* α-quartz SiO2 (space group P3221): HSE06 hybrid DFT calculated largest eigenvalue gap in the neighborhood of the Fermi level 7.604 eV, calculated electronic gap between occupied and empty levels 7.604 eV; vs experimental value: band gap 9.0 eV (quartz, approximate)
* ZnCdTe2 (11-20) (space group P3m1), 8.8 Å thin film: DFT (PBE) VBM depth below vacuum 5.43 eV
* AlF3 (space group Cmcm), Sn substituting for Al (site 1 of 2), 1 in 6: HSE06@PBE (remark: doubtful) calculated largest eigenvalue gap in the neighborhood of the Fermi level 4.347 eV; vs experimental value: undoped AlF3 (R-3c): band gap 11.0 eV (approximate value)
* InSbSTe2 (space group R3m), sheet, 1L nanosheet: DFT-LDA calculated minimum vertical band gap 0.711 eV
* Tl3AsS3 (space group R3m), Te-for-As substitution, 1/4 substitution: MACE-MPA-0 (machine-learned potential) substitution energy 0.96 eV
* WZ InP: r2SCAN meta-GGA volume 25.8 A^3/atom; vs experimental value: InP (F-43m): volume 25.03 Å³/atom (diffraction)
* CdGeI4 (space group Pm), sheet, thickness of 2 layers: HSE06@PBE calculated minimum vertical band gap 3.095 eV
* TiMo2TaS8 (space group Pmm2), neutral S-on-Mo antisite (site 1 of 2), 24-atom cell, from the pure elements: r2SCAN+D3(BJ) defect formation energy 4.45 eV
* CrB-type TaB (001), 6.3 Å thin film: DFT (PBEsol) mean NN distance 2.054 Å, extent of the slab's atomic coordinates along the surface normal 4.578 Å, smallest interatomic separation 1.793 Å
* LaSr (space group P-6m2): PET-MAD-S 1.6 (machine-learned potential) bulk modulus B_0 16 GPa
* InVB2O6 (space group R-3): DFT (PBE) (remark: doubtful) largest local magnetic moment (spin contribution) 1.843 μ_B
* CuNaO (space group I4/mmm), Co-for-Cu substitution, 1/12 substitution: DFT (PBEsol) (remark: doubtful) net magnetic moment of the simulation cell (spin only) 2 μ_B
* VAl (11-20) (space group P-6m2), 5.5 Å thin film: DFT (PBEsol) surface energy per unit area 2.08 J/m²
* TiLi2O3 (010) (space group C2/c), 4.3 Å thin film: revPBE EA 3.50 eV
* Mo3B2 (space group P4/mbm), C substituting for B, 1 in 12: r2SCAN meta-GGA substitution energy 1.99 eV
* Sr2HfSnO6 (space group I4/m), (100) surface, 11.4 Å film: DFT (PBEsol) EA 3.39 eV
* Mo2TiSi6 (space group C222): DFT (PBE) density of electronic states g(E) within roughly 0.2 eV on either side of the Fermi level 0.382 states/eV per atom
* baddeleyite-type TiO2 (space group P21/c): WC calculated band gap 2.32 eV; vs experimental value: TiO2 (anatase, I41/amd): band gap 3.2 eV (bulk value)
* BiSrSbO6 (11-20) (space group P312), 10.9 Å thin film: HSE06@PBE VBM depth below vacuum 8.39 eV
* TiZrSi2 (100) (space group P2_1/m), 10.3 Å thin film: DFT (PBE) density of electronic states g(E) within roughly 0.2 eV on either side of the Fermi level 0.566 states/eV per atom
* Sn4S7Se (space group R3m), As-for-S substitution (site 2 of 3), with 14.3% arsenic: r2SCAN meta-GGA (remark: doubtful: the moment doesn't fit the electron count, so bands are partly filled on this k-mesh) net magnetic moment of the simulation cell (spin only) 0.502 μ_B, largest local magnetic moment (spin contribution) 0.145 μ_B
* monoclinic AlGaO3 (100), 17.5 Å thin film: SevenNet-0 (machine-learned potential) surface energy per unit area 0.61 J/m²
* Zr3Hf2C2N3 (010) (space group Immm), 4.6 Å thin film: DFT (PBEsol) electron work function 2.59 eV
* MgO (001) (space group Fm-3m), 8.5 Å thin film: PW91 VBM depth below vacuum 5.29 eV; vs experimental value: MgO (Fm-3m): ionisation energy 6.7 eV (MIES)